When TiRuIrAl [P4mm] (+3% uniaxial strain along [001]) is calculated with DFT-PBEsol, the minimum optical phonon frequency ω_min at the Γ point (imaginary modes negative) is 137.8 cm-1.

We ran DFT-PBEsol on Li6O2ClBr [P4/mmm] (-1% biaxial strain in the (001) plane) and found that its minimum optical phonon frequency ω_min at the Γ point (imaginary modes negative) is 114.8 cm-1.

We ran DFT (LDA) on rhombohedral ordered Cd0.5Hg0.5S0.5Te0.5 [R3m] and found that its minimum optical phonon frequency ω_min at the Γ point (imaginary modes negative) is 19.10 cm-1.

As measured, unstrained LaAlO3 (perovskite, R-3c) has an electronic permittivity of 4.51 (single crystal, FTIR reflectivity with factorized TO-LO fit). We ran DFT-PBEsol on rhombohedral LaAlO3 [R-3c] (+3% uniaxial strain along [0001], other dimensions held) and found that its minimum optical phonon frequency ω_min at the Γ point (imaginary modes negative) is -63.41 cm-1 and its average ε_∞ is 4.753.

When orthorhombic RuTaO4 [Cmmm] is calculated with SevenNet-l3i5 (machine-learned potential), the minimum optical phonon frequency ω_min at the Γ point (imaginary modes negative) is 88.47 cm-1.

When monoclinic GeSO3 [P2_1/m] is calculated with DFT-r2SCAN, the minimum optical phonon frequency ω_min at the Γ point (imaginary modes negative) is 69.72 cm-1.

We ran DFT-PBE on orthorhombic ordered Sn0.5Si0.5O2 [Cmmm] (using the SnGeO4 cell parameters) (remark: doubtful) and found that its minimum optical phonon frequency ω_min at the Γ point (imaginary modes negative) is 169.4 cm-1.

We ran vdW-DF-C09 on tetradymite-type Sb2SeTe2 [R-3m] ((0001) biaxial strain, ε_∥ = +1.6%, ε_⊥ = 0) and found that its minimum optical phonon frequency ω_min at the Γ point (imaginary modes negative) is 50.67 cm-1.

We ran DFT-PBE on NbMo2 [P-3m1] (+4.5% shear strain between [1-100] and [0001]) and found that its minimum optical phonon frequency ω_min at the Γ point (imaginary modes negative) is 192.8 cm-1.

When Li4Au2GaPb [R3m] is calculated with MACE-MPA-0 (machine-learned potential), the minimum optical phonon frequency ω_min at the Γ point (imaginary modes negative) is 40.60 cm-1.

When trigonal ordered In0.5Al0.5Sb [P3m1] ([11-20] axis strained uniaxially by -1%) is calculated with DFT (LDA), the minimum optical phonon frequency ω_min at the Γ point (imaginary modes negative) is 36.77 cm-1.

We ran DFT-PBEsol on rhombohedral Zr3N [R-3c] (-2.25% (0001) biaxial strain) and found that its minimum optical phonon frequency ω_min at the Γ point (imaginary modes negative) is 106.3 cm-1.

We ran PET-MAD-S 1.6 (machine-learned potential) on rhombohedral ordered Hf0.2Zr0.8N [R-3m] and found that its minimum optical phonon frequency ω_min at the Γ point (imaginary modes negative) is 88.84 cm-1.

We ran vdW-DF on tetragonal In5NAs4 [I-4m2] and found that its minimum optical phonon frequency ω_min at the Γ point (imaginary modes negative) is 38.70 cm-1.

When orthorhombic CaZrSi2 [Amm2] is calculated with MACE-MPA-0 (machine-learned potential), the minimum optical phonon frequency ω_min at the Γ point (imaginary modes negative) is 148.1 cm-1.

We ran DFT-PBEsol on monoclinic MgTiO3 [C2/m] (+1.5% (001) biaxial strain) and found that its minimum optical phonon frequency ω_min at the Γ point (imaginary modes negative) is 110.8 cm-1.